Computed values

orthorhombic Ni4GeSi3 (Amm2), under biaxial strain of -0.75% in the (001) plane / r2SCAN / largest Ni–ligand distance in the first coordination shell: 2.946 angstrom / lattice strain perpendicular to the (001) planes: 0.467 %
hexagonal NbRu (P-6m2) / PBEsol / cell volume per atom: 15.3 Å^3/atom [experimental value: NbRu (P4/mmm): volume = 15.21 Å³/atom (diffraction)]